## tetragonal lanthanum copper oxyselenide (LaCuOSe) [P4/nmm], (100)-oriented surface, 6.0 Å thin film
DFT (r2SCAN) results
surface energy σ: 0.85 J m⁻²

## Mn6Ni16P7 [Fm-3m]
DFT (PBEsol) results
lattice parameter a: 10.84 Å
experiment: a = 11.031 Å (diffraction)

## (11-20)-oriented rhombohedral SnPbSeTe surface [R3m], 4.4 Å thin film
DFT (LDA) results
surface energy σ: 0.32 J m⁻²

## monoclinic ordered GaTe0.25Se0.75 [P2/m]
PBE+rVV10L results
calculated lowest direct band-gap energy E_dir: 0.500 eV

## MnCrIr6Si8 [R3]
DFT (PBEsol) results
volume: 13.0 A^3/atom

## trigonal Ga2In2S3Se [P3m1], neutral Ga vacancy (site 2 of 2), cell size N_atoms = 32
PBE+D3(BJ) results
remark: doubtful: the moment doesn't fit the electron count, so bands are partly filled on this k-mesh
total spin magnetic moment of the cell: 0.560 μB
maximum local spin moment: 0.047 μB

## vacancy-ordered double perovskite Cs2SnBr6 [Fm-3m], (111) surface, 6.2 Å film
HSE06@PBE results
calculated lowest direct band-gap energy E_dir: 2.928 eV

## tetragonal BiMgLi2 [P4/mmm]
DFT (PBE) results
bulk elastic modulus: 31 GPa

## trigonal MoCrN2 [P3m1]
DFT (r2SCAN) results
remark: doubtful
DOS within ~0.4 eV of EF: 0.552 states/eV per atom

## (110)-oriented CuAu-type BiNa surface, 7.2 Å thin film
DFT (PBE) results
surface energy σ: 0.42 J m⁻²

## MnCoGe [P63/mmc]
MACE-MPA-0 (machine-learned potential) results
volume: 12.6 A^3/atom

## cubic trigermanium tetranitride (Ge3N4) [I-43d], N-site O, 1/16 substitution
DFT (r2SCAN) results
lattice parameter a: 6.847 Å
mean dopant-site bond length (CN = 3): 1.928 Å
ΔV/V (per-atom volumes): 1.857 %